Simulation summary

Q: What does r²SCAN give for Cu₂Rh₂Y₃Zn₄ (Immm)?
A: The formation energy is -0.49 eV/atom.

Q: What does PBE give for hBN with C on B(0,0) B(1,-1) B(1,1) N(0,-1) N(0,0) N(1,1) at (+1, 0)% strain?
A: The zero-phonon line is 1.846 eV, the Huang-Rhys factor S is 1.56, the Stark dipole is 12.4 D and the triplet above the ground state is 1.55 eV.

Q: What does r²SCAN give for the (100) facet of BeIr (Pm3̄m) (different surface termination)?
A: The work function is 4.67 eV.

Q: What does PBEsol give for HfO2: the (−111) surface of monoclinic HfO2 with 1 C, 2 F and 3 H added, structure 6ebe89?
A: The energy from the start is -1.40 eV.

Task: estimate the r2SCAN+rVV10 result for monoclinic C₂Th.
Answer: volume 15.5 Å³/atom
In experiments on it, the volume is 14.69 Å³/atom (diffraction).

Q: What does PBE give for VW (P4/nmm)?
A: The net magnetic moment is 0.00 μB/atom.

Q: What does r²SCAN give for VCuGa2 (P4/mmm)?
A: The density is 7.90 g/cm³, the energy above competing phases is 16 meV/atom, the cohesive energy is 3.77 eV/atom and the states at Fermi level is 0.28 per eV per atom.

Task: estimate the r²SCAN result for PPt₃Tl₂ (P6/mmm).
Answer: volume 20.8 Å³/atom

Task: estimate the r²SCAN result for Ac₂Ge₂PtRu (Imm2).
Answer: volume 24.4 Å³/atom

Q: What does PBEsol give for Ru: the Ru(0001) surface with 4 N added, structure 4b0bba?
A: The energy from the start is -2.85 eV.

Q: What does r2SCAN+rVV10 give for the (0001) facet of GaGeSe (P3̄m1)?
A: The surface energy is 0.12 J/m2.

Q: What does r²SCAN give for LaRu2Ge2 (I4/mmm)?
A: The formation energy is -0.74 eV/atom.